Crystal, Space group, Case, Theory, Remark, Result, measured
WMoSe4, No. 12, "freestanding sheet, 1 layer", PET-OMat-S+D3(BJ) (machine-learned potential), -, cleavage energy Ecl 0.55 J m-2, -
BN, P-6m2, "sheet, 4 layers", PBE, -, computed minimum direct band gap 4.446 eV, "BN (hexagonal (layered), P63/mmc): smallest direct gap = 6.42 eV (film, 300 K, photocurrent excitation spectroscopy)"
LiPtF6, R-3, "Sb substituting for Pt, 1 in 4", revTPSS, doubtful: it includes the strain energy of another functional's geometry, substitution energy E_sub -7.13 eV, -
Si2CGe, Pmn21, "(100) surface, 10.0 Å film", PBE, -, nearest-neighbor distance averaged over all atoms 2.006 Å; slab thickness between the outermost nuclei 9.872 Å; minimum interatomic distance 1.790 Å, -
trigonal Te, P3121, -, HSE06@PBE, -, computed minimum direct band gap 0.583 eV, band gap = 0.34 eV (298 K)
antifluorite Li2Se, Fm-3m, "(111) surface, 17.4 Å film", HSE06@PBE, -, ionization potential (IP) 5.12 eV, -
Te2Se, No. 5, -, PET-OMat-S+D3(BJ) (machine-learned potential), -, atomic volume 29.2 Å³/atom, -
Li2TaNbO6, No. 5, -, BLYP, -, formation energy from the elements -2.80 eV per atom, -
CdZnTe2, -, "(110) film, about 9 Å thick, with S for the outermost Te", PBEsol, -, ionization potential (IP) 5.52 eV, -
wolframite-type magnesium tungstate, No. 13, "(010) face, 11.5 Å film", PBEsol, -, CBM depth below vacuum 3.67 eV, -
HfSn2S6, No. 148, "freestanding sheet, 2 layers", PBE+D3(BJ), -, computed minimum direct band gap 1.018 eV, -
LiCuBr2, Pmn21, "(100) surface, 4.0 Å film", PBEsol, -, computed minimum direct band gap 2.566 eV, -
WSeS, P3m1, "Ta substituting for W (next to 6 S), 1 in 12", PBE+D3(BJ), -, cell length a 3.236 Å; c 18.44 Å; mean dopant-site bond length (CN = 6) 2.447 Å; volumetric strain based on volume per atom 0.039 %, -
SiC, Pm, "N substituting for C (site 2 of 6), 1 in 12", TPSS, -, DOS within ~0.4 eV of EF 0.036 states/eV per atom, -
Ga4Se3S, P3m1, -, PBE+D3(BJ), -, cell length a 3.739 Å; c 15.84 Å, -
CuFeSe2, P-42m, "neutral Cu-on-Fe antisite, 32-atom cell", PBEsol, -, mean outward NN displacement Δr around the defect 0.046 Å; maximum host-atom displacement Δr_max 0.047 Å, -
B4 zinc oxide, -, "(10-10) face, 11.4 Å film", r2SCAN, doubtful: it includes the strain energy of another functional's geometry, γ_surf 1.04 J m-2, -
LaCu2Si2, No. 139, "As_{Si} center, 1 in 10", r2SCAN, -, substitution energy E_sub -0.57 eV, -
NiRuAl2, No. 123, -, r2SCAN, -, DOS within ~0.4 eV of EF 0.240 states/eV per atom; Γ-point frequency of the computational cell's topmost phonon branch 412.2 cm⁻¹, -
TiTaSi4, No. 22, "(110) face, 4.2 Å film", PBE, -, γ_surf 1.92 J m-2, -
GaBSb2, No. 160, "Sn_{Sb} center (next to 3 B and 1 Ga), 1 in 14", PBE, -, DOS within ~0.4 eV of EF 0.104 states/eV per atom, -
Li3YBi2, No. 164, "(10-10) face, 16.1 Å film", PBE, -, E_vac − EF 3.59 eV, -
chalcopyrite CdGeAs2, I-42d, "(110) surface, 16.8 Å film", HSEsol, -, CBM depth below vacuum 4.24 eV, -
4H-niobium diselenide, No. 187, -, MACE-MPA-0 (machine-learned potential), doubtful: it includes the strain energy of another functional's geometry, formation energy from the elements -0.83 eV per atom, -
PbTe, Fm-3m, "(110) surface, 18.1 Å film", RPBE, -, CBM depth below vacuum 3.57 eV, PbTe (Fm-3m): electron affinity = 4.7 eV
trigonal barium disilicide, No. 164, "(11-20) face, 6.1 Å film", RPBE, -, E_vac − EF 3.11 eV, -
SnPbGe2, No. 31, "(100) face, 6.6 Å film", LDA, -, DOS within ~0.2 eV of EF 0.389 states/eV per atom, -
CaF2-type cobalt disilicide, -, "(111) face, 15.3 Å film", LDA, -, DOS within ~0.2 eV of EF 0.472 states/eV per atom, -
PbSnSSe, No. 160, "Li_{Sn} center, 25% Li", PBE, -, cell length a 4.204 Å; c 20.55 Å; mean dopant-site bond length (CN = 6) 2.879 Å; volumetric strain based on volume per atom -4.882 %, -
LiCoF4, No. 14, "(010) face, 9.6 Å film", r²SCAN+rVV10, not the ground state; doubtful: it includes the strain energy of another functional's geometry, γ_surf 0.68 J m-2, -
wurtzite MgO, P63mc, "(10-10) surface, 8.6 Å film", r2SCAN, -, nearest-neighbor distance averaged over all atoms 1.915 Å; slab thickness between the outermost nuclei 6.501 Å; minimum interatomic distance 1.879 Å, -
Ca6SiGeO2, No. 44, -, PBEsol, -, density 3.049 g cm⁻³; nearest-neighbor distance averaged over all atoms 2.487 Å; cell length a 6.591 Å; length of lattice vector b 9.323 Å; c 6.614 Å; mean interatomic distance between germanium and its 12 nearest neighbouring atoms 3.303 Å, -